Computed values

- FePdPt2 in P4/mmm: DFT (PBEsol) density 16.05 g/cm³, mean distance to the nearest neighbour 2.722 Å, lattice constant a 3.856 Å, lattice constant c 3.843 Å, mean distance from Pt to its 12 nearest neighbours 2.724 Å
- Mn3Cu3Sn2 in P-3m1, 2 + 2 superlattice: DFT (PBE) density 8.332 g/cm³, mean distance to the nearest neighbour 2.652 Å, lattice constant a 5.569 Å, lattice constant c 8.798 Å, mean distance from Mn to its 12 nearest neighbours 2.749 Å, mean distance from Cu to its 12 nearest neighbours 2.743 Å
- Ni3SeS in R32, 2 + 2 superlattice: DFT (PBEsol) density 6.977 g/cm³, mean distance to the nearest neighbour 2.243 Å, lattice constant a 5.785 Å, lattice constant c 14.15 Å, mean distance from S to its 6 nearest neighbours 2.235 Å, mean distance from Se to its 6 nearest neighbours 2.352 Å
- RbLaHfZrO6 in Cm, 1 + 1 superlattice: DFT (PBE) density 6.772 g/cm³, mean distance to the nearest neighbour 2.200 Å, lattice constant a 5.910 Å, lattice constant b 5.863 Å, lattice constant c 8.352 Å, β of the conventional cell 90.02 °
- ThCr2Si2-type BaNi2As2: DFT (PBE) density 6.554 g/cm³, mean distance to the nearest neighbour 2.587 Å, lattice constant a 4.158 Å, lattice constant c 11.86 Å, mean distance from As to its 4 nearest neighbours 2.367 Å [observed: a = 4.112, c = 11.54 Å]
- Ti2SeS in Pmc21, 1 + 1 superlattice: DFT (PBEsol) density 5.443 g/cm³, mean distance to the nearest neighbour 2.445 Å, lattice constant a 3.336 Å, lattice constant b 6.019 Å, lattice constant c 6.283 Å, mean distance from Se to its 6 nearest neighbours 2.545 Å
- FeNiB2 in P2_1/c, 2 + 2 superlattice: DFT (PBEsol) density 7.343 g/cm³, mean distance to the nearest neighbour 1.943 Å, lattice constant a 6.045 Å, lattice constant b 3.901 Å, lattice constant c 5.222 Å, β of the conventional cell 90.20 °
- Li2CuSb in F-43m: DFT (PBE) density 5.175 g/cm³, mean distance to the nearest neighbour 2.748 Å, lattice constant a 6.347 Å, mean distance from Sb to its 8 nearest neighbours 2.748 Å